Calculated properties

Formula, Space group, System, Theory, Remark, Result, measured
Li2Ba2AsBi, P-6m2, in the Li2Ba2SbBi lattice, HLE17, -, calculated E_gap 1.27 eV, -
ordered HgSe0.125Te0.875, R3m, -, MACE-MPA-0 (machine-learned potential), without LO-TO splitting, highest Γ-point phonon frequency 147 cm⁻¹, -
Nb-Cr compound Nb5Cr, Cmmm, -, r2SCAN, -, a-axis length 4.705 Å; lattice constant b 13.33 Å; c-axis lattice parameter 3.236 Å; volumetric mass density 8.453 g/cm3; nearest-neighbor distance averaged over all atoms 2.683 Å; shortest bond length from Nb to its first coordination sphere 2.631 Å, -
Zn3Se2S, Pm, -, PET-OMAD-S (machine-learned potential), -, formation energy -0.72 eV per atom, -
V3Se4, P-1, +2.25% uniaxial strain along [100], PBEsol, -, a-axis length 3.303 Å; lattice constant b 6.057 Å; c-axis lattice parameter 6.896 Å; volumetric mass density 6.449 g/cm3; nearest-neighbor distance averaged over all atoms 2.463 Å; shortest bond length from Se to its first coordination sphere 2.415 Å, -
KSnH, P21/m, -, BEEF-vdW, -, lowest zone-centre optic mode frequency (negative when imaginary) 70.17 cm⁻¹, -
stannite Cu2ZnGeSe4, I-42m, +2% biaxial strain in the (100) plane, SevenNet-0+D3(BJ) (machine-learned potential), -, V/N 21.8 Å³/atom, unstrained Cu2ZnGeSe4 (I-42m): volume 21.73 Å³/atom (diffraction)
Nb-Al compound NbAl2, P6422, -, optB86b-vdW, -, N(E) within ~0.2 eV of EF 0.808 states/eV per atom, -
W-Rh-Al compound WRh2Al3, P4/mmm, -, r2SCAN, -, volumetric mass density 9.400 g/cm3; nearest-neighbor distance averaged over all atoms 2.590 Å; a-axis length 2.932 Å; c-axis lattice parameter 9.671 Å; avg. NN distance at the W site (8 neighbors) 2.765 Å, -
Sc2In2N3F3, C2, -, r2SCAN, -, electron band mass 0.40 mₑ, -
potassium rubidium lithium telluride KRb3Li4Te4, I4mm, "-1.5% equibiaxial strain in (001), other strain components zero", HSE06, -, nearest-neighbor distance averaged over all atoms 3.094 Å; shortest bond length from Rb to its first coordination sphere 3.613 Å; distance from rubidium to the furthest atom in its first coordination sphere 3.745 Å, -
BaSe, P63mc, -, r2SCAN, -, V/N 43.2 Å³/atom, BaSe (Fm-3m): volume 35.94 Å³/atom (diffraction)
MnZr3O8, R-3m, on the lattice of MnRh3O8, rev-vdW-DF2, -, maximum spin magnetic moment on a single atom 2.637 Bohr magnetons; median ħω of optical transitions 6.612 eV, -
WTa2Si3C6, P3m1, -, r2SCAN, -, 589 nm reflectivity 35.91 %; optical constant n at 589 nm 2.744; optical constant n at 193 nm 2.691; 193 nm extinction coefficient 1.864, -
lead cadmium sulfide Pb3Cd2S5, R-3m, -, r2SCAN, doubtful, electron band mass 0.24 mₑ, -
C3H20N4S10, Fmm2, -, LDA, doubtful, reciprocal of the direction-averaged inverse hole effective mass 5.630 mₑ, -
ZrSnSe4, -, sheet, r2SCAN, -, E_vac − EF 6.18 eV, -
yttrium rhodium oxide Y5Rh2O12, C2/m, -, PBEsol, doubtful: the smearing may have much effect on the result, maximum spin magnetic moment on a single atom 0.676 Bohr magnetons, -
rubidium zirconium bromide RbZrBr3, P63/mmc, -, PBEsol, -, V/N 30.5 Å³/atom, -
Al5InAs4P2, P3m1, 2 GPa, DD-r²SCANH, -, calculated E_gap 2.37 eV, -
Sc-Pd compound Sc4Pd3, R-3m, -, SevenNet-0 (machine-learned potential), -, arithmetic mean of the Voigt and Reuss shear moduli 14.98 GPa; isotropic Young's modulus in the Voigt–Reuss–Hill (VRH) scheme 42.57 GPa; C11 107.3 GPa; C12 82.29 GPa; C13 80.15 GPa; C33 107.0 GPa, -
palladium manganese boride PdMn2B, Cmcm, -, PBEsol, not the ground state, volumetric mass density 9.104 g/cm3; nearest-neighbor distance averaged over all atoms 2.152 Å; a-axis length 3.108 Å; lattice constant b 8.101 Å; c-axis lattice parameter 6.581 Å; avg. NN distance at the Mn site (2 neighbors) 2.105 Å, -
lanthanum copper antimonide La3Cu3Sb4, I-43d, -0.75% (110) biaxial strain, PET-OMat-S (machine-learned potential), -, "strain energy Es 1.224 meV per atom; average in-plane normal stress (+ tensile, − compressive) -1.104 GPa", -
SiTe, Cmc21, -, r²SCAN+rVV10, -, a-axis length 3.842 Å; c-axis lattice parameter 4.066 Å; volumetric mass density 4.498 g/cm3; nearest-neighbor distance averaged over all atoms 2.454 Å; shortest bond length from Te to its first coordination sphere 2.539 Å; distance from tellurium to the furthest atom in its first coordination sphere 2.539 Å, -
ordered InP0.5Sb0.5, P3m1, -, r2SCAN, -, volumetric mass density 5.236 g/cm3; nearest-neighbor distance averaged over all atoms 2.644 Å; a-axis length 4.394 Å; c-axis lattice parameter 29.01 Å; avg. NN distance at the In site (4 neighbors) 2.704 Å, -
lithium niobate-type TiMgO3, -, -2% (0001) biaxial strain, HSE06, -, calculated E_gap 5.18 eV, unstrained TiMgO3 (R-3): band gap 3.7 eV (298 K)
La-Zn-Al compound La2Zn5Al3, P-4m2, 4.5 GPa, r2SCAN, -, a-axis length 4.272 Å; c-axis lattice parameter 10.35 Å; volumetric mass density 6.030 g/cm3; nearest-neighbor distance averaged over all atoms 2.642 Å; shortest bond length from La to its first coordination sphere 3.243 Å; distance from lanthanum to the furthest atom in its first coordination sphere 3.406 Å, -
SrPbAsBr, R3m, -, rev-vdW-DF2, -, incompressibility 27 GPa, -
Nb2CrCN2, I4/mmm, -, PBEsol, -, a-axis length 3.042 Å; c-axis lattice parameter 13.19 Å; volumetric mass density 7.559 g/cm3; nearest-neighbor distance averaged over all atoms 2.080 Å, -
Lu-Nb-Al compound LuNb2Al4, I4/mmm, -, r2SCAN, -, V/N 18.1 Å³/atom, -
calcium cobalt germanide CaCoGe, P4/nmm, 6 GPa, HSE06, -, calculated E_gap 0.00 eV, -
ordered Si0.2Ge0.8, R-3m, 4.5 GPa, HSE06, -, calculated E_gap 0.92 eV, "Si0.2Ge0.8 (alloy, Fd-3m) at ambient pressure: band gap 0.86 eV (single crystal)"